Compound & Symmetry & Case & Theory & Remark & Result & experimental value \\
\hline
CsSrInI$_{6}$ & P312 & - & PBEsol+D3(BJ) & - & electron effective mass 0.73 m_e & - \\
P8Se3S & P1 & - & rVV10 & - & shear modulus (Hill average) 15.99 GPa; Young's modulus (Hill average) 39.33 GPa; highest zone-centre vibration of the computed cell 475.9 cm⁻¹; energy of mixing from P2Se and P2S in the C2/m structure 0.137 meV/atom; Poisson's ratio (Hill average) 0.230 & - \\
GaAlBN3 & Imm2 & - & PET-MAD-S 1.6 (machine-learned potential) & - & volume 9.1 Å³/atom & - \\
Ba$_{2}$Ni$_{2}$In & R$\bar{3}$m & - & LDA & - & calculated band gap 0.00 eV & - \\
BaW2O6 & C2/m & - & HSE06 & - & formation energy -2.37 eV/atom & - \\
CaSrSb & I4/mmm & - & PBEsol & - & formation energy -0.82 eV/atom & - \\
Si (silicon) & Ia$\bar{3}$ & +2.4% [111] uniaxial strain & LDA & - & volume 18.1 Å³/atom & unstrained Si (Ia-3): volume = 18.26 Å³/atom (diffraction) \\
NbRu$_{2}$Mn & Fm$\bar{3}$m & - & PET-OMat-S (machine-learned potential) & - & highest zone-centre vibration of the computed cell 235.3 cm⁻¹ & - \\
ScAgCuGa & F$\bar{4}$3m & - & PBEsol & without LO-TO splitting & highest zone-center phonon 237 cm-1 & - \\
33R-silicon carbide & R3m & (0001) in-plane biaxial strain of -1.5% & SG4 & - & volume 10.0 Å³/atom & unstrained SiC (P3m1): volume = 10.34 Å³/atom (diffraction) \\
PbZnSeTe & Cc & - & PET-OMAD-S (machine-learned potential) & - & shear modulus (Hill average) 13.25 GPa; Young's modulus (Hill average) 35.08 GPa; Poisson's ratio (Hill average) 0.324; longitudinal speed of sound in a polycrystal 2.686 km/s; transverse speed of sound in a polycrystal 1.371 km/s; elastic Debye temperature 150.2 K & - \\
Pd$_{3}$AgAu$_{2}$O$_{6}$ & P2/m & - & PBEsol & - & bulk modulus 152 GPa & - \\
CdZn2Se3 & Imm2 & at 4 GPa & r2SCAN & - & lowest optical phonon at the zone centre (negative if imaginary) 44.90 cm⁻¹; mean electronic relative permittivity 6.425; long-wavelength refractive index (mean over directions) 2.535 & - \\
K$_{2}$Li$_{2}$TiSe$_{4}$ & C222 & [100]–[001] shear strain: +2.25% & CHGNet 0.3.0+D3(BJ) (machine-learned potential) & - & energy relative to the unstrained cell 0.215 meV/atom; shear stress 0.122 GPa & - \\
RbHCl$_{2}$ & I4/mcm & - & r2SCAN+D4 & - & electron effective mass 0.43 m_e & - \\
La$_{3}$ZnCdSn$_{2}$ & Imm2 & - & HSE06 & - & formation energy -0.71 eV/atom & - \\
TiGeO$_{4}$ & Cmmm & -0.75% [001] uniaxial strain & r2SCAN & - & lowest optical phonon at the zone centre (negative if imaginary) 147.4 cm⁻¹; mean lattice thermal conductivity at 300 K 24.66 W/(m K); mean lattice thermal conductivity at 300 K with a single isotope of each element 25.18 W/(m K) & - \\
Mg$_{2}$Ga$_{2}$S$_{5}$ & P$\bar{3}$m1 & - & HSE06+D3 & - & lowest optical phonon at the zone centre (negative if imaginary) 40.97 cm⁻¹ & - \\
LiNi2P2 & I4/mmm & - & PET-OMat-S (machine-learned potential) & without LO-TO splitting & highest zone-center phonon 483 cm-1 & - \\
Kr (krypton) & Pm$\bar{3}$n & at 1.5 GPa & LDA & without LO-TO splitting & highest zone-center phonon 139 cm-1 & - \\
ordered AlAs$_{0.25}$Sb$_{0.75}$ & P3m1 & - & LAK & - & calculated smallest direct gap 0.912 eV & - \\
PtCuZn$_{4}$ & C2/m & - & PBEsol & - & volume 13.4 Å³/atom & - \\
MnCuF$_{6}$ & R$\bar{3}$ & - & r2SCAN+rVV10 & not the ground state & density of states within about 0.2 eV of the Fermi level 0.456 states/eV per atom; spin polarisation near the Fermi level -100 %; largest spin moment on one atom 2.540 μB & - \\
α-tin & - & - & HSE06 & - & volume 35.2 Å³/atom & volume = 34.19 Å³/atom (diffraction) \\